Calculated properties

Pb2Mn2S3Te in Pm / DFT-LDA / largest atomic spin magnetic moment 3.511 μ_B
Mg2ZrS3O in Cm, #8 / HSE06 hybrid DFT / formation enthalpy -1.88 eV atom⁻¹
Zr5TiN6 in P-3m1, #164 / DFT-LDA / V/N 11.2 A^3/atom
Sc2RuSn in P4/mmm, #123 / DFT (PBEsol) / cell parameter a 3.192 Å / lattice parameter c 7.543 Å / ρ 6.693 g cm⁻³ / ⟨dNN⟩ 2.842 Å
WSSe in R3m, #160, pressurized to 4 GPa / PET-OMat-S+D3(BJ) (machine-learned potential) / V/N 17.6 A^3/atom
Sr6S5Se in C2/m / DFT (PBEsol) / min. optical phonon freq. at Γ (imag. as negative) 96.98 cm⁻¹ / direction-averaged optical dielectric constant 4.941 / orientation-averaged phonon thermal conductivity at 300 K 6.978 W m⁻¹ K⁻¹ / directionally averaged lattice thermal conductivity at 300 K without isotope scattering 7.040 W m⁻¹ K⁻¹ / zero-frequency electronic refractive index (directional average) 2.223
GdGaAl3 in I4mm, #107 / PBEsol+SOC / electronic DOS in a window of about ±0.2 eV centered on the Fermi energy 0.614 states/eV per atom / largest atomic spin magnetic moment 6.692 μ_B / largest magnitude of the atomic orbital moment μL 0.135 μ_B
SO2 in P212121 / PET-MAD-S 1.6+D3(BJ) (machine-learned potential) / V/N 17.4 A^3/atom; vs observed: SO2 (Aea2): volume = 18.45 Å³/atom (143 K, diffraction)
HfTiIr2Zn2Ga2 in P-4m2 / DFT (PBEsol) (remark: without LO-TO splitting) / highest optical phonon frequency at Γ 281 cm⁻¹
ordered Sn0.25Si0.25Ge0.5 in Pmm2, #25 / HSEsol / calculated lowest direct band-gap energy E_dir 0.553 eV
Ti4InSnC2 in P-6m2, #187 / OFR2 / electronic DOS in a window of about ±0.2 eV centered on the Fermi energy 0.379 states/eV per atom
MgCdZn2S4 in I-42m, #121, -1.5% [110] uniaxial strain / DD-PBE0 / calculated lowest direct band-gap energy E_dir 3.480 eV
La3LuO6 in P3m1, #156 / DSH+SOC / calculated Eg 6.49 eV
In2ScAlAs4 in R3m, #160 / CAM-B3LYP / V/N 27.0 A^3/atom
CuAs in P-3m1 / PET-OMat-S (machine-learned potential) / V/N 18.0 A^3/atom
K2AcYSe4 in P2/m / r2SCAN meta-GGA / static dielectric constant ε0 11.9
W2CoIr3 in R-3m, #166 / LDA (VWN) (remark: not the ground state) / net magnetic moment μ 0.13 Bohr magnetons per atom
Li5CuO4 in C2/m, #12, -1.5% biaxial strain parallel to (100) / r2SCAN meta-GGA / V/N 9.2 A^3/atom
SrAl2C2 in P-3m1, #164 / DFT (PBEsol) / B0 122 GPa
ordered BaS0.25Se0.75 in P4/mmm, #123 / DFT-LDA / B0 46 GPa
Li2InAlSe4 in I-4, #82 / PET-OMAD-S+D3(BJ) (machine-learned potential) / B0 40 GPa
ScTaAl4 in F-43m / LAK / V/N 16.8 A^3/atom
half-Heusler TiPtGe, +1.5% [110] uniaxial strain / B1WC / calculated lowest direct band-gap energy E_dir 2.645 eV
TaNb2Ru6Pt3 in C2/m, #12 / HSE06 hybrid DFT / formation enthalpy -0.57 eV atom⁻¹